DFT results

Within r²SCAN+D3(BJ), CuCl2 (space group P-3m1) is found to have an electronic DOS in a window of about ±0.2 eV centered on the Fermi energy of 1.198 states/eV per atom, an average band velocity magnitude at EF of 1.268 10⁵ m/s, a spin polarisation near the Fermi level of -100 % and a maximum site-projected spin moment of 0.543 Bohr magnetons. Measurements on CuCl2 (monoclinic layered, C2/m) find an ordered moment of 0.5 μB (for Cu, 2 K, neutron powder diffraction). Within DFT (r2SCAN), BaFe2PbO6 (space group P4/mmm) is found to have an electronic DOS in a window of about ±0.2 eV centered on the Fermi energy of 0.143 states/eV per atom, a spin polarisation near the Fermi level of 64.49 % and a maximum site-projected spin moment of 3.417 Bohr magnetons. Within DFT-PBE, CaMnBi2 (space group P4/nmm) (applied [110]–[001] shear of +4.5%) (remark: not the ground state) is found to have an electronic DOS in a window of about ±0.2 eV centered on the Fermi energy of 0.643 states/eV per atom, a spin polarisation near the Fermi level of -12.47 %, a maximum site-projected spin moment of 3.528 Bohr magnetons, a strain energy of 2.723 meV per atom and a shearing stress (τ) of 0.737 GPa. In the lab, unstrained CaMnBi2 (P4/nmm) shows an ordered moment of 3.68 μB (single crystal, for Mn, 50 K, single-crystal neutron diffraction). Within DFT (r2SCAN), Zr2Ti2CN3 (space group R-3m) ((0001)-plane biaxial strain: +0.75%) is found to have an electronic DOS in a window of about ±0.2 eV centered on the Fermi energy of 0.336 states/eV per atom, a strain energy of 1.706 meV per atom and an average in-plane stress (σxx + σyy)/2 (tensile > 0) of 3.578 GPa. PbSn (space group F222) ((100)-plane biaxial strain: +1%) was studied in PBE+D3(BJ), where its electronic DOS in a window of about ±0.2 eV centered on the Fermi energy equals 0.544 states/eV per atom. Within DFT-PBE, rock-salt LaTe (space group Fm-3m) (+1.5% biaxial strain in the (110) plane, other dimensions held) is found to have an electronic DOS in a window of about ±0.2 eV centered on the Fermi energy of 0.768 states/eV per atom and an average band velocity magnitude at EF of 5.827 10⁵ m/s. Within DFT-PBEsol, D03-ordered triiron aluminide is found to have an electronic DOS in a window of about ±0.2 eV centered on the Fermi energy of 0.913 states/eV per atom, an average band velocity magnitude at EF of 2.609 10⁵ m/s, a spin polarisation near the Fermi level of -49.79 % and a maximum site-projected spin moment of 2.397 Bohr magnetons. Experimentally, it has an ordered moment of 1.5 μB (for Fe). A 2D sheet of MoReS4 (-0.8% equibiaxial in-plane strain) was studied in optB88-vdW, where its electronic DOS in a window of about ±0.2 eV centered on the Fermi energy equals 0.529 states/eV per atom. HfNbO4 (space group P-4m2) was studied in DFT (r2SCAN) (remark: doubtful: the average over energy may be far from the value at the Fermi level itself, and can even change the other way), where its electronic DOS in a window of about ±0.2 eV centered on the Fermi energy equals 0.660 states/eV per atom. Within PBE+D3(BJ), BiSbTe3 (space group C2/m) (remark: doubtful) is found to have an electronic DOS in a window of about ±0.2 eV centered on the Fermi energy of 0.035 states/eV per atom. Within DFT-PBEsol, Heusler Co2MnSi (applied [110]–[001] shear of +4.5%) is found to have an electronic DOS in a window of about ±0.2 eV centered on the Fermi energy of 0.301 states/eV per atom, an average band velocity magnitude at EF of 5.176 10⁵ m/s, a spin polarisation near the Fermi level of 96.38 %, a maximum site-projected spin moment of 2.933 Bohr magnetons, a strain energy of 10.83 meV per atom and a shearing stress (τ) of 7.212 GPa. Experimentally, unstrained Co2MnSi (Heusler, Fm-3m) has an ordered moment of 3.57 μB (for Mn). Within DFT-PBE, Hf3CrN4 (space group C2/m) (with the lattice vectors of Ti3CrN4) is found to have an electronic DOS in a window of about ±0.2 eV centered on the Fermi energy of 0.240 states/eV per atom, a spin polarisation near the Fermi level of -50.99 % and a maximum site-projected spin moment of 0.962 Bohr magnetons. Within DFT (LDA), MnNiP (space group P-62m) is found to have an electronic DOS in a window of about ±0.2 eV centered on the Fermi energy of 0.661 states/eV per atom, a spin polarisation near the Fermi level of -55.98 % and a maximum site-projected spin moment of 2.089 Bohr magnetons. Pd3AuCu4 (space group Pmm2) (uniaxially strained by -2% along [001]) was studied in DFT-PBE (remark: doubtful: the k-mesh, or the interpolation on it, may be too coarse), where its electronic DOS in a window of about ±0.2 eV centered on the Fermi energy equals 0.418 states/eV per atom. WTiO4 (space group I-4m2) (+3% biaxial strain in the (001) plane) was studied in DFT (LDA), where its electronic DOS in a window of about ±0.2 eV centered on the Fermi energy equals 0.378 states/eV per atom, its strain energy equals 40.50 meV per atom and its average in-plane stress (σxx + σyy)/2 (tensile > 0) equals 19.34 GPa. rock-salt hafnium monocarbide (space group Fm-3m) ((110)-plane biaxial strain: -1.5%) was studied in DFT-PBE, where its electronic DOS in a window of about ±0.2 eV centered on the Fermi energy equals 0.143 states/eV per atom, its strain energy equals 10.44 meV per atom and its average in-plane stress (σxx + σyy)/2 (tensile > 0) equals -8.543 GPa. rock-salt yttrium monobismuthide was studied in DFT-PBE, where its electronic DOS in a window of about ±0.2 eV centered on the Fermi energy equals 0.150 states/eV per atom, its average band velocity magnitude at EF equals 6.935 10⁵ m/s, its Hill-averaged shear modulus GH equals 31.03 GPa, its Young's modulus E in the Hill approximation equals 78.22 GPa, its second-order elastic constant C11 equals 129.4 GPa and its second-order elastic constant C12 equals 16.90 GPa. Within DFT-PBE, SnTiTe4 (space group P-3m1) is found to have an electronic DOS in a window of about ±0.2 eV centered on the Fermi energy of 0.488 states/eV per atom. Within DFT-PBE, ordered Sn0.4Si0.6 (space group Cm) ((001)-plane biaxial strain: +2%) is found to have an electronic DOS in a window of about ±0.2 eV centered on the Fermi energy of 0.043 states/eV per atom, a strain energy of 7.404 meV per atom and an average in-plane stress (σxx + σyy)/2 (tensile > 0) of 2.191 GPa. Within DFT (LDA), HfZr4N5 (space group C2/m) is found to have an electronic DOS in a window of about ±0.2 eV centered on the Fermi energy of 0.323 states/eV per atom. Within DFT-PBE, LuYPCl (space group R3m) is found to have an electronic DOS in a window of about ±0.2 eV centered on the Fermi energy of 0.365 states/eV per atom and an average band velocity magnitude at EF of 5.193 10⁵ m/s. GaNbP2I2 (space group P2/m) was studied in PBE+D3(BJ), where its electronic DOS in a window of about ±0.2 eV centered on the Fermi energy equals 0.528 states/eV per atom. Within DFT-PBEsol, AlAg (space group R-3m) is found to have an electronic DOS in a window of about ±0.2 eV centered on the Fermi energy of 0.363 states/eV per atom. Within PW91, La2Au4GaSb (space group R-3m) ((10-10)-plane biaxial strain: +1.2%) (remark: doubtful) is found to have an electronic DOS in a window of about ±0.2 eV centered on the Fermi energy of 0.390 states/eV per atom. Cu3Au-type Pt3In was studied in DFT-PBE, where its electronic DOS in a window of about ±0.2 eV centered on the Fermi energy equals 0.795 states/eV per atom, its average band velocity magnitude at EF equals 3.707 10⁵ m/s, its Hill-averaged shear modulus GH equals 67.86 GPa, its Young's modulus E in the Hill approximation equals 182.8 GPa, its second-order elastic constant C11 equals 262.9 GPa and its second-order elastic constant C12 equals 166.3 GPa. Within DFT-PBE, CoMn (space group R-3m) (with the lattice vectors of CoAl) is found to have an electronic DOS in a window of about ±0.2 eV centered on the Fermi energy of 1.303 states/eV per atom, an average band velocity magnitude at EF of 2.931 10⁵ m/s, a spin polarisation near the Fermi level of 36.79 % and a maximum site-projected spin moment of 2.401 Bohr magnetons. Within DFT-PBEsol, MnP-type FeP (space group Pnma) (remark: doubtful) is found to have an electronic DOS in a window of about ±0.2 eV centered on the Fermi energy of 0.249 states/eV per atom. NiPdSi (space group F-43m) was studied in DFT-PBEsol, where its electronic DOS in a window of about ±0.2 eV centered on the Fermi energy equals 0.636 states/eV per atom and its average band velocity magnitude at EF equals 4.860 10⁵ m/s. Within optB88-vdW, osbornite (titanium mononitride) is found to have an electronic DOS in a window of about ±0.2 eV centered on the Fermi energy of 0.434 states/eV per atom, an average band velocity magnitude at EF of 6.846 10⁵ m/s, a Hill-averaged shear modulus GH of 190.3 GPa, a Young's modulus E in the Hill approximation of 466.5 GPa, a second-order elastic constant C11 of 597.3 GPa and a second-order elastic constant C12 of 126.2 GPa. As measured, TiN (Fm-3m) has a shear modulus of 176.2 GPa, a Young's modulus of 350 GPa, a C11 of 625 GPa (cubic) and a C12 of 171 GPa (cubic). rock-salt titanium monocarbide (space group Fm-3m) was studied in SCAN, where its electronic DOS in a window of about ±0.2 eV centered on the Fermi energy equals 0.129 states/eV per atom. CaAu5 (space group F-43m) ((111)-plane biaxial strain: -2%) was studied in DFT (r2SCAN), where its electronic DOS in a window of about ±0.2 eV centered on the Fermi energy equals 0.314 states/eV per atom. Sr2ZrRuO6 (space group I4/m) (uniaxially strained by +1.2% along [100]) was studied in AM05, where its electronic DOS in a window of about ±0.2 eV centered on the Fermi energy equals 0.282 states/eV per atom, its spin polarisation near the Fermi level equals -78.41 % and its maximum site-projected spin moment equals 1.294 Bohr magnetons.